Experiment gives AlCuSe2 (I-42d) a volume of 21.54 Å³/atom (diffraction). According to HSE06, chalcopyrite AlCuSe2 [I-42d, No. 122] has a volume of 22 Å³/atom. At the LDA level, TaS [Cm, No. 8] shows a density of states within about 0.2 eV of the Fermi level of 0.216 states/eV per atom and a mean Fermi velocity of 2.604 10⁵ m/s. At the r2SCAN level, YKTe2 [R-3m, No. 166] shows a mean electronic relative permittivity of 5.817 and a long-wavelength refractive index (mean over directions) of 2.412. At the PBEsol level, SnInNb6 [Pm-3, No. 200] (-1% axial strain in the [001] direction) shows a volume of 18 Å³/atom. Experimentally, MoSe2 (P63/mmc) has a smallest direct gap of 1.57 eV (300 K, A exciton transition energy, exciton binding not added). At the LDA level, 3R-MoSe2 [R3m, No. 160] shows a calculated smallest direct gap of 1.591 eV. According to WC, InCaGe [P3m1, No. 156] (same cell size and shape as BaInGe) has a density of states within about 0.2 eV of the Fermi level of 0.528 states/eV per atom and a mean Fermi velocity of 5.089 10⁵ m/s. According to AM05, In2ZnLaCd [I4mm, No. 107] has a volume of 24 Å³/atom. In the lab, ZrPbO3 (Pbam) shows a volume of 14.25 Å³/atom (300 K, diffraction). At the r2SCAN level, ZrPbO3 [Cm, No. 8] shows a volume of 15 Å³/atom. At the r2SCAN level, rutile SnO2 [P42/mnm] (+3% shear strain between [100] and [001]) shows an energy relative to the unstrained cell of 3.405 meV/atom and a shear stress of 2.993 GPa. At the WC level, InCsTe2 [I-4m2, No. 119] shows a calculated smallest direct gap of 0.650 eV. According to rVV10+SOC, VSe2 [P63mc, No. 186] has a net magnetic moment of 0.2 μB/atom. At the HSE06 level, wurtz-stannite CdCu2SiSe4 (+2% axial strain in the [010] direction) shows a calculated band gap of 1.6 eV.